crystal, symmetry, theory, remark, result, expt.
InAsSe, C2/m, HSE06 hybrid DFT, -, calculated lowest direct bandgap 0.81 eV, -
Ce₃Pt₃Sb₄, I4̄3d, HSE06 hybrid DFT, -, calculated lowest direct bandgap 0.85 eV, band gap = 0.08 eV
GaAl₂N₃, Cmc2₁, HSE06 hybrid DFT, -, calculated lowest direct bandgap 4.80 eV; calculated E_gap with SO coupling 4.79 eV; mass density 4.29 g/cm3; decomposition energy ΔE_d (compound minus competing phases) 2 meV atom⁻¹, "GaAl2N3 (alloy, P63mc): band gap = 4.87 eV (film, optical transmittance and reflectance)"
HgInAsSe, R3m, HSE06 hybrid DFT, -, calculated lowest direct bandgap 0.20 eV, -
BaSm₅Al₃Si₉ON₂₀, P1, HSE06 hybrid DFT, 4f levels left out, calculated lowest direct bandgap 4.43 eV; calculated E_gap with SO coupling 4.04 eV, -
Sb₄Se₃S₃, R3m, HSE06+D3, -, calculated lowest direct bandgap 0.29 eV; mass density 5.63 g/cm3; decomposition energy ΔE_d (compound minus competing phases) 44 meV atom⁻¹, "Sb4Se3S3 (alloy, Pnma): band gap = 1.33 eV (nanostructure, optical absorption)"
Mg₂GeSiN₄, I4̄2m, HSE06 hybrid DFT, -, calculated lowest direct bandgap 3.93 eV, -
Cs₂Ag₂ZrSe₄, P4₂/mcm, HSE06 hybrid DFT, -, calculated lowest direct bandgap 3.10 eV, -
Sr₂PdO₃, C2/c, HSE06 hybrid DFT, -, calculated lowest direct bandgap 2.28 eV; calculated E_gap with SO coupling 2.23 eV; mass density 6.07 g/cm3; decomposition energy ΔE_d (compound minus competing phases) -37 meV atom⁻¹, "Sr2PdO3 (Immm): density = 6.06 g/cm³ (X-ray density, X-ray powder diffraction)"
Ca₃Ga₂N₄, C2/c, HSE06 hybrid DFT, -, calculated lowest direct bandgap 3.18 eV, -
Sr₃Lu₄O₉, R32, HSE06 hybrid DFT, -, calculated lowest direct bandgap 4.71 eV, -
Mg₅NiO₆, C2/m, HSE06 hybrid DFT, -, calculated lowest direct bandgap 5.70 eV, -
NdSCl, P21/c, HSE06 hybrid DFT, 4f levels left out, calculated lowest direct bandgap 3.72 eV; calculated E_gap with SO coupling 3.62 eV, -
Cd₃BeS₄, Pmn2₁, HSE06 hybrid DFT, -, calculated lowest direct bandgap 2.79 eV, -
LiNi₂H₃P₄O₁₄, Cc, r2SCAN+U, -, calculated lowest direct bandgap 4.59 eV, -
CaGeTe2, R-3m, HSE06 hybrid DFT, -, calculated lowest direct bandgap 2.08 eV, -